According to PBEsol, MnPtCu2 [P4/mmm] has a DOS near E$_{F}$ (about ±0.2 eV) of 0.335 states/eV per atom, a mean Fermi speed of 5.119 10⁵ m/s, a DOS spin polarization near E$_{F}$ of -24.24 %, a largest atomic spin magnetic moment of 3.801 μB, a spin-orbit-induced magnetic anisotropy energy (positive for an easy axis) of -0.313 meV/atom and a MAE per unit volume (positive for easy-axis anisotropy) of -3.883 MJ/m³.
At the PBEsol level, hexagonal BaMnCO$_{3}$F$_{2}$ [P6$_{3}$/m] (FM ordering) shows an E$_{form}$ of -2.35 eV atom⁻¹.
At the LAK level, hedenbergite (CaFeSi$_{2}$O$_{6}$) (antiferromagnetic order between adjacent (001) planes) shows a largest atomic spin magnetic moment of 3.671 μB.
At the PET-OMat-S (machine-learned potential) level, rhombohedral Be$_{2}$Mg$_{3}$Se$_{2}$Te$_{3}$ [R3m] (+1% biaxial strain parallel to (0001)) shows an average volume per atom of 27.2 Å³ per atom.
According to LDA, hexagonal RbZnCO$_{3}$F [P$\bar{6}$m2] (remark: doubtful: it includes the strain energy of another functional's geometry) has an E$_{form}$ of -1.83 eV atom⁻¹.
As measured, RbMnSb (P4/nmm) has an ordered moment of 4.22 μB (for Mn, at 9.9 K, by neutron diffraction). According to r²SCAN, tetragonal RbMnSb [P4/nmm] (remark: not the ground state) has a DOS near E$_{F}$ (about ±0.2 eV) of 0.266 states/eV per atom, a DOS spin polarization near E$_{F}$ of -74.10 % and a largest atomic spin magnetic moment of 4.406 μB.
According to r²SCAN, trigonal Ge$_{3}$Si$_{2}$C [P3m1] (P = 4 GPa) has an a-axis lattice constant of 3.640 Å, a lattice parameter c of 18.30 Å, a crystallographic density D$_{x}$ of 4.524 g/cm^3, an avg. NN distance r$_{NN}$ of 2.165 Å, a min. Si–1NN distance of 1.906 Å and a maximum distance from Si to its first-shell neighbors of 2.383 Å.
At the TPSS level, tetragonal LiFeP [P4/nmm] (P = 1.5 GPa) shows a DOS near E$_{F}$ (about ±0.2 eV) of 0.510 states/eV per atom.